First-principles data

Q: What does PET-OMat-S+D3(BJ) (machine-learned potential) give for NbOCl2Br (C2/m) (P = 8 GPa) (remark: without LO-TO splitting)?
A: The highest Γ-point phonon frequency is 469 cm^-1.

Q: What does HSE06 give for NiCuSb2 (nickel copper antimonide) (P-3m1) (-2% equibiaxial strain in (11-20)) (remark: without LO-TO splitting)?
A: The highest Γ-point phonon frequency is 247 cm^-1.

Q: What does PBEsol give for double perovskite Ba2ScTaO6 (Fm-3m) (remark: without LO-TO splitting)?
A: The highest Γ-point phonon frequency is 809 cm^-1.

Q: What does HSE06 give for the Mg-La-Zn compound Mg2LaZn2 (I4/mmm) (-2% equibiaxial strain in (110)) (remark: without LO-TO splitting)?
A: The highest Γ-point phonon frequency is 279 cm^-1.

Q: What does PBEsol give for AgCd2InO4 (I-42m) (on the lattice of AgZn2InO4) (remark: without LO-TO splitting)?
A: The highest Γ-point phonon frequency is 663 cm^-1.

Task: estimate the PBEsol result for Mg2HgZn2Te5 (magnesium mercury zinc telluride) (R3m) (P = 0.5 GPa) (remark: without LO-TO splitting).
Answer: highest Γ-point phonon frequency 285 cm^-1

Task: estimate the r2SCAN result for the Ta-Ru-Bi compound TaRuBi (F-43m) (remark: without LO-TO splitting).
Answer: highest Γ-point phonon frequency 211 cm^-1

Task: estimate the r2SCAN result for the Ag-In compound Ag5In (P-62m) (remark: without LO-TO splitting).
Answer: highest Γ-point phonon frequency 159 cm^-1

Q: What does PET-OMat-S (machine-learned potential) give for Fe4Al3 (I4/mmm) (remark: without LO-TO splitting)?
A: The highest Γ-point phonon frequency is 368 cm^-1.

Q: What does MACE-MPA-0 (machine-learned potential) give for MgSb4O8 (P-1) (remark: without LO-TO splitting)?
A: The highest Γ-point phonon frequency is 627 cm^-1.

Task: estimate the PBEsol result for RaAlInTe4 (radium aluminum indium telluride) (I222) (remark: without LO-TO splitting).
Answer: highest Γ-point phonon frequency 302 cm^-1

Task: estimate the r2SCAN result for the Cu-Sn compound CuSn2 (I4/mcm) (remark: without LO-TO splitting).
Answer: highest Γ-point phonon frequency 135 cm^-1

Task: estimate the r2SCAN result for the V-Pt compound VPt5 (P4/mmm) (remark: without LO-TO splitting).
Answer: highest Γ-point phonon frequency 292 cm^-1

Q: What does PBEsol give for BaTe3 (P-421m) (remark: without LO-TO splitting)?
A: The highest Γ-point phonon frequency is 145 cm^-1.

Q: What does AM05 give for Co2TiSi2 (cobalt titanium silicide) (I4/mmm) (remark: without LO-TO splitting)?
A: The highest Γ-point phonon frequency is 568 cm^-1.

Q: What does SevenNet-0 (machine-learned potential) give for V2CGa (R-3m) (remark: without LO-TO splitting)?
A: The highest Γ-point phonon frequency is 506 cm^-1.

Task: estimate the CAM-B3LYP result for PbGaAlS4 (P4/nbm) (remark: without LO-TO splitting).
Answer: highest Γ-point phonon frequency 491 cm^-1

Q: What does HSE06 give for WNbC2 (Pmm2) (remark: without LO-TO splitting)?
A: The highest Γ-point phonon frequency is 652 cm^-1.

Task: estimate the PBEsol result for Nb2RuCo (P4/mmm) (remark: without LO-TO splitting).
Answer: highest Γ-point phonon frequency 254 cm^-1

When unstrained ScVO4 (I41/a) is measured, the highest zone-centre phonon is 826.1 cm⁻¹ (powder, Raman).
Task: estimate the r2SCAN result for scheelite scandium orthovanadate (+1.5% equibiaxial strain in (001)) (remark: without LO-TO splitting).
Answer: highest Γ-point phonon frequency 824 cm^-1

Q: What does PET-OMat-S (machine-learned potential) give for SnPb2SiO8 (C2/m) (remark: without LO-TO splitting)?
A: The highest Γ-point phonon frequency is 687 cm^-1.

Task: estimate the rVV10 result for AuC2N3 (Cmcm) (+2.4% biaxial strain in the (001) plane) (remark: without LO-TO splitting).
Answer: highest Γ-point phonon frequency 2346 cm^-1

Q: What does HSE06 give for AlB2Sb3 (P3m1) (remark: without LO-TO splitting)?
A: The highest Γ-point phonon frequency is 601 cm^-1.

Task: estimate the r2SCAN result for tungsten hemiboride (I4/mcm) (uniaxially strained by +3% along [100]) (remark: without LO-TO splitting).
Answer: highest Γ-point phonon frequency 583 cm^-1